{"compound": "W2S3Te", "space_group": "P3m1, no. 156", "system": "ordered, space group P3m1, 20% unlike pairs", "method": "PBE+D3(BJ)", "lattice parameter a [Å]": 3.231, "unit-cell edge length c [Å]": 12.51, "density [g/cm3]": 8.685, "average nearest-neighbor distance [Å]": 2.465}
{"compound": "vanadium(IV) sulfide", "space_group": "P63mc, no. 186", "system": "in the unit cell of SnS2", "method": "DFT-HSE06", "maximum site-projected spin moment [μ_B]": 1.253}
{"compound": "B2 CoAl", "space_group": "Pm-3m", "system": "at 10 GPa", "method": "EAM (force field)", "remark": "without LO-TO splitting", "maximum zone-center phonon frequency (no LO-TO splitting) [cm^-1]": 329}
{"compound": "PdCs2C2", "space_group": "P-3m1, no. 164", "method": "DFT-PBEsol", "compression modulus [GPa]": 33}
{"compound": "rock-salt chromium(III) nitride", "space_group": "Fm-3m, no. 225", "system": "-3% axial strain along [111] at fixed cross-section", "method": "DFT-PBE", "remark": "not the ground state; doubtful", "strain energy [meV/atom]": 7.585}
{"compound": "TiHf3O8", "space_group": "I-42m, no. 121", "method": "DFT-PBEsol", "wavenumber of the lowest-lying optical phonon at the Brillouin zone centre (negative if imaginary) [cm^-1]": 68.86, "orientationally averaged electronic relative permittivity εr,∞": 5.468, "n_avg (long-wavelength limit, mean over directions)": 2.338, "birefringence Δn (ne − no)": -0.133}
{"compound": "ZnHgTe2", "space_group": "R3m, no. 160", "system": "under biaxial strain of +3% in the (0001) plane, other dimensions fixed", "method": "Stillinger-Weber (force field)", "wavenumber of the lowest-lying optical phonon at the Brillouin zone centre (negative if imaginary) [cm^-1]": 45.46}
{"compound": "4H-germanium", "space_group": "P63/mmc, no. 194", "system": "under 6 GPa pressure", "observed": "Ge (4-layer polytype, P63/mmc) at ambient pressure: a = 3.99, c = 13.107 Å (powder X-ray diffraction refinement); Ge (α, Fd-3m) at ambient pressure: density = 5.32 g/cm³", "method": "DFT-PBE", "lattice parameter a [Å]": 3.960, "unit-cell edge length c [Å]": 12.99, "density [g/cm3]": 5.470, "average nearest-neighbor distance [Å]": 2.425, "shortest Ge nearest-neighbour distance [Å]": 2.423, "maximum first-shell Ge–neighbour separation r_max [Å]": 2.444}
{"compound": "GaTe", "system": "sheet", "method": "HSE06@PBE", "IP [eV]": 5.66}
{"compound": "titanium orthosilicate", "space_group": "I-4, no. 82", "method": "PBE0", "calculated minimum direct energy gap [eV]": 6.874}
{"compound": "Ba3Ti2SnO9", "space_group": "Cmmm", "system": "+0.75% biaxial strain in the (010) plane", "method": "rigid-ion Morse (force field)", "strain energy [meV/atom]": 1.521, "direction-averaged in-plane stress σip (positive for tension) [GPa]": 2.434}
{"compound": "GaInSc2O6", "space_group": "P-3m1, no. 164", "system": "+3% axial strain along [11-20] at fixed cross-section", "method": "DFT-PBE", "hole effective mass mh* harmonically averaged over directions [m₀]": 0.627, "strain energy [meV/atom]": 7.074, "stress along the uniaxial loading direction (positive for tension) [GPa]": 6.110}
{"compound": "Zn2GeSiN4", "space_group": "P21, no. 4", "system": "-0.5% (001) biaxial strain", "method": "DFT (LDA)", "maximum first-shell N–neighbour separation r_max [Å]": 2.026, "εzz (z normal to the (001) plane) [%]": 0.367}
{"compound": "sodium lanthanum titanate", "space_group": "P4/mmm, no. 123", "method": "MACE-MPA-0 (machine-learned potential)", "compression modulus [GPa]": 189}
{"compound": "WMoN2", "space_group": "Imm2, no. 44", "method": "LAK", "DOS within ~0.2 eV of EF [states/eV per atom]": 0.514, "Fermi velocity averaged over the Fermi surface [10⁵ m/s]": 5.880}
{"compound": "indium gallium zinc oxide", "space_group": "R3m, no. 160", "system": "+2.4% axial strain along [11-20] at fixed cross-section", "observed": "unstrained InGaZnO4 (R-3m): band gap = 3.5 eV (single crystal)", "method": "DFT-PBE", "calculated band gap [eV]": 0.98}
{"compound": "zinc-blende InAs", "space_group": "F-43m", "system": "+2.25% biaxial strain in the (110) plane", "observed": "unstrained InAs (F-43m): highest zone-centre phonon = 217 cm⁻¹ (at room temperature, by Raman scattering)", "method": "GFN1-xTB (tight binding)", "remark": "without LO-TO splitting", "maximum zone-center phonon frequency (no LO-TO splitting) [cm^-1]": 220}
{"compound": "alpha-GeTe", "space_group": "R3m", "system": "-1% biaxial strain in the (0001) plane", "observed": "unstrained GeTe (R3m): density = 6.2 g/cm³ (approximate); unstrained GeTe (rhombohedrally distorted NaCl type, R3m): a = 4.19, c = 10.6 Å", "method": "DFT-PBEsol", "lattice parameter a [Å]": 4.114, "unit-cell edge length c [Å]": 10.52, "density [g/cm3]": 6.466, "average nearest-neighbor distance [Å]": 2.817, "shortest Te nearest-neighbour distance [Å]": 2.817, "maximum first-shell Te–neighbour separation r_max [Å]": 3.101}
{"compound": "Sn3Si", "space_group": "P-4m2, no. 115", "system": "-3% (100) biaxial strain", "method": "PBE+SOC", "V/N [Å^3/atom]": 31.3}
{"compound": "ilmenite lithium metaniobate", "observed": "LiNbO3 (R3c): smallest direct gap = 4.12 eV (optical absorption)", "method": "HSE06@PBE", "calculated minimum direct energy gap [eV]": 5.910}
{"compound": "Hf4SeS3Te4", "system": "sheet", "method": "DFT-PBE", "remark": "doubtful", "work function [eV]": 4.66}
{"compound": "VTa3O10", "space_group": "Pm, no. 6", "system": "+0.8% (001) biaxial strain", "method": "DFT-PBEsol", "hole effective mass mh* harmonically averaged over directions [m₀]": 2.245}
{"compound": "B-Nb2O5", "space_group": "C2/c", "system": "-0.8% uniaxial strain along [010]", "method": "DFT-r2SCAN", "hole effective mass mh* harmonically averaged over directions [m₀]": 3.904}
{"compound": "LuDyFe4", "space_group": "F-43m", "method": "DFT-PBE", "net magnetization [μB/atom]": 0.12}